DFT results

Calculations on zirconium trisulfide (P2₁/m) with rev-vdW-DF2 (remark: without LO-TO splitting) yield a highest-frequency Γ mode without LO–TO splitting of 504 1/cm. When it is measured, the highest zone-centre phonon is 527 cm⁻¹ (monoclinic ZrS3 type, Raman spectroscopy). With r2SCAN0, we obtain for SrFe2As2 (I4/mmm) (remark: without LO-TO splitting) a highest-frequency Γ mode without LO–TO splitting of 258 1/cm. In the lab, it shows a highest zone-centre phonon of 264 cm⁻¹ (tetragonal ThCr2Si2 type, 300 K, polarized Raman scattering). With RPBE, we obtain for cubic perovskite potassium magnesium fluoride (remark: without LO-TO splitting) a highest-frequency Γ mode without LO–TO splitting of 370 1/cm. Experiment gives it a highest zone-centre phonon of 456.7 cm⁻¹ (single crystal, infrared reflectivity at room temperature). Calculations on anatase (titanium dioxide) with PET-OMat, harmonic, on a structure that the potential relaxed and DFT didn't (remark: without LO-TO splitting) yield a highest-frequency Γ mode without LO–TO splitting of 605 1/cm. Measurements on TiO2 (I41/amd) find a highest zone-centre phonon of 639 cm⁻¹ (anatase, powder, Raman). With SCAN, we obtain for monoclinic cupric oxide (C2/c) (remark: without LO-TO splitting) a highest-frequency Γ mode without LO–TO splitting of 646 1/cm. When it is measured, the highest zone-centre phonon is 625 cm⁻¹ (monoclinic (tenorite), powder, 300 K, Raman spectroscopy). With DFT (LDA), we obtain for B1 lanthanum monosulfide (remark: without LO-TO splitting) a highest-frequency Γ mode without LO–TO splitting of 275 1/cm. With revTPSS, we obtain for indium monotelluride-II (remark: without LO-TO splitting) a highest-frequency Γ mode without LO–TO splitting of 88 1/cm. With PET-OMAD, harmonic, on a structure that the potential relaxed and DFT didn't, we obtain for delafossite copper indium oxide (R3̄m) (remark: without LO-TO splitting) a highest-frequency Γ mode without LO–TO splitting of 651 1/cm. When CuInO2 (R-3m) is measured, the highest zone-centre phonon is 678 cm⁻¹ (3-layer polytype, powder, Raman). Calculations on layered LiCoO2 (R-3m) with r2SCAN+D4 (remark: without LO-TO splitting) yield a highest-frequency Γ mode without LO–TO splitting of 613 1/cm. As measured, it has a highest zone-centre phonon of 595 cm⁻¹ (rhombohedral layered, Raman spectroscopy). Calculations on platinum diselenide (P3̄m1) with revTPSS (remark: without LO-TO splitting) yield a highest-frequency Γ mode without LO–TO splitting of 223 1/cm. With r2SCAN+D4, we obtain for erbium phosphate (I4₁/amd) (remark: without LO-TO splitting) a highest-frequency Γ mode without LO–TO splitting of 1072 1/cm. In experiments on it, the highest zone-centre phonon is 1058 cm⁻¹ (295 K, micro-Raman). Calculations on NiO (Fm-3m) with BLYP (remark: without LO-TO splitting) yield a highest-frequency Γ mode without LO–TO splitting of 302 1/cm. Experiment gives it a highest zone-centre phonon of 399 cm⁻¹ (at room temperature, by infrared reflectivity, on a single crystal). Calculations on cubic SrTiO3 (Pm-3m) with revPBE+D3 (remark: without LO-TO splitting) yield a highest-frequency Γ mode without LO–TO splitting of 531 1/cm. When it is measured, the highest zone-centre phonon is 546 cm⁻¹ (cubic perovskite, earlier experimental reports). With r2SCAN+D4, we obtain for SrBi2Nb2O9 (Cmc21) (remark: without LO-TO splitting) a highest-frequency Γ mode without LO–TO splitting of 891 1/cm. Calculations on CrBr3 (R-3) with optB86b-vdW (remark: without LO-TO splitting) yield a highest-frequency Γ mode without LO–TO splitting of 293 1/cm. Experiment gives it a highest zone-centre phonon of 278 cm⁻¹ (rhombohedral BiI3 type, single crystal, Raman spectroscopy). With DFT-PBEsol, we obtain for calcite-type iron borate (remark: without LO-TO splitting) a highest-frequency Γ mode without LO–TO splitting of 1185 1/cm.